- Cd2SeTe (Cm), -1% biaxial strain in the (001) plane: PBEsol longest Te bond length in the first coordination shell 2.801 Å, out-of-plane strain ε_⊥ for the (001) orientation 0.854 %
- hexagonal Nb1 Sc1 Ti6 (#187), strained +4.5% in shear between [1-100] and [0001]: PBE near-Fermi-level density of states (DOS, window half-width ≈ 0.2 eV) 1.125 states/eV per atom
- rock salt GeC (#225): TPSS (remark: doubtful: it includes the strain energy of another functional's geometry) E_f 1.11 eV per atom
- trigonal ordered Rb₁.₅Na₀.₅CoF₄ (#164): PBE+U total magnetic moment per atom 0.43 μB per atom
- trigonal ordered Hf₀.₅Zr₀.₅SnS₄ (#156), (0001) biaxial strain, ε = +1.6%: LDA harmonic mean of the directional hole effective masses 0.730 m0, E_strained − E_unstrained 5.099 meV/atom, ⟨σ_∥⟩ (tension positive) 2.493 GPa
- tetragonal C2 Mo1 (#139): PBEsol E_f 0.87 eV per atom
- orthorhombic O6 Pb1 Sn1 Sr2 (#25): PW91 theoretical VBM–CBM gap 0.00 eV
- rhombohedral ordered Hf₀.₇₅Ti₀.₂₅N (#166), (0001) biaxial strain, ε = +1%: PBEsol average volume per atom 11.0 A^3/atom
- monoclinic B8 Cr1 Fe1 (#12): PET-OMat-S (machine-learned potential) G_Hill 214.1 GPa, Young's modulus E in the Hill approximation 507.1 GPa, VRH Poisson's ratio 0.184, polycrystalline longitudinal elastic wave velocity v_l 11.23 km/s, v_t (polycrystal) 6.984 km/s, θ_D^el 1179 K
- CoPd3Si4 (Pm): PBE D_calc 7.183 g/cm³, mean NN distance 2.376 Å, unit-cell parameter a 5.538 Å, b-axis lattice constant 3.359 Å, unit cell dimension c 6.096 Å, cell angle beta (conventional cell) 90.34 degrees
- Ag4Te3 (R-3m): WC (remark: doubtful: it includes the strain energy of another functional's geometry) E_f 0.12 eV per atom
- hexagonal Al1 B3 N4 (#187): LDA (remark: doubtful: it includes the strain energy of another functional's geometry) E_f -0.77 eV per atom
- rhombohedral Bi1 Cu1 (#166): PBEsol average volume per atom 21.1 A^3/atom
- wurtzite Si₀.₅Ge₀.₅ (#186), ε_[1-100] = -0.75%, uniaxial: PW91 (remark: without LO-TO splitting) top zone-centre optical mode 402 cm-1 [lab value: Si0.5Ge0.5 (diamond-type random alloy, Fd-3m): highest zone-centre phonon = 490 cm⁻¹ (film, 300 K, Raman scattering)]
- tetragonal O6 Sc2 Si1 Zn1 (#87), P = 8 GPa: LDA unit-cell parameter a 5.033 Å, unit cell dimension c 7.115 Å, D_calc 5.149 g/cm³, mean NN distance 1.821 Å, shortest O nearest-neighbour distance 1.688 Å, longest O bond length in the first coordination shell 1.870 Å
- FeCoC2O6 (R-3), -0.8% biaxial strain in the (0001) plane: PBE+U total magnetic moment per atom 0.70 μB per atom
- In1 P1, (001) biaxial strain, ε = -2%: GFN1-xTB (tight binding) average volume per atom 26.2 A^3/atom [lab value: unstrained In1 P1 (F-43m): volume = 25.41 Å³/atom (diffraction)]
- trigonal ordered AlSe₀.₆₂₅S₀.₃₇₅ (#156): RPBE+D3 m_e* 0.80 m0
- hexagonal Ca1 Ga2 P2 (#194): PBE+D3 (remark: without LO-TO splitting) top zone-centre optical mode 323 cm-1
- hexagonal C2 Si1 Ti1 (#186): PBE (remark: without LO-TO splitting) top zone-centre optical mode 781 cm-1
- monoclinic ordered NaBiS₁.₅Te₀.₅ (#8): PBE harmonic mean of the directional hole effective masses 0.726 m0
- Mn3FePd3Ni (Imm2), +3% uniaxial strain along [100], other dimensions held: PBEsol (remark: not the ground state) total magnetic moment per atom 2.04 μB per atom
- LuAl3N4 (P3m1): PBEsol min. optical phonon freq. at Γ (imag. as negative) 77.35 cm-1, average ε_∞ 5.521, isotropically averaged refractive index n(λ → ∞) 2.350, birefringence Δn (n_e − n_o) -0.067
- trigonal As1 B1 Ga1 Sb1 (#156): AM05 E_f 0.22 eV per atom